Calculated properties

PET-MAD-S 1.6 (machine-learned potential) run on GaNbO4 in I41md finished: lowest Γ-point phonon frequency excluding acoustic modes (imaginary reported as negative) = 60.23 cm^-1
PET-OMAD-S (machine-learned potential) run on Pb3HgSTe3 in Pm finished: formation energy = -0.22 eV/atom
PBEsol+U run on LiBa2CuO4 in P4/mmm (remark: doubtful) finished: direction-averaged hole mass mh (harmonic mean) = 1.097 m0
DFT (PBEsol) run on SrAs2Sc2O7 in R32 finished: formation energy = -2.46 eV/atom
r2SCAN meta-GGA run on Co2Sn3Pb in Fmm2, external pressure of 4 GPa finished: longest Pb bond length in the first coordination shell = 3.414 Å, dilatation ΔV/V = -3.424 %
r2SCAN meta-GGA run on Ti2N in P-3m1 (remark: without LO-TO splitting) finished: highest Γ-point phonon frequency = 571 cm^-1
MS-PBEl run on Ga3AsS2 in Immm finished: electronic density of states near the Fermi level (within about 0.2 eV) = 0.252 states/eV per atom
PET-OMAD-S (machine-learned potential) run on La2VAsO8 in I-4m2 finished: bulk modulus = 49 GPa
r²SCAN+SOC run on Nb2Ta in C2/m, uniaxial strain ∥ [100]: +1.5% finished: volume = 18.1 A^3/atom
DFT (PBEsol) run on CSi3 in P-3m1 finished: C33 = 315.2 GPa, C44 = 67.19 GPa, polycrystalline Poisson's ratio ν (Hill average) = 0.258, estimated Vickers hardness (empirical correlation) = 9.609 GPa, speed of sound (longitudinal, polycrystalline) = 8.414 km s⁻¹, shear sound speed (polycrystalline) = 4.806 km s⁻¹
AM05+SOC run on TiCrNiAl in F-43m, uniaxial strain ∥ [001]: +2.4% finished: total magnetic moment per atom = 0.45 μ_B/atom
HSE12s run on Hf3N4 in C2/m, -2.25% biaxial strain in the (001) plane finished: calculated minimum direct band gap = 1.899 eV; vs expt.: unstrained Hf3N4 (I-43d): band gap = 2.05 eV (soft X-ray absorption and emission spectroscopy)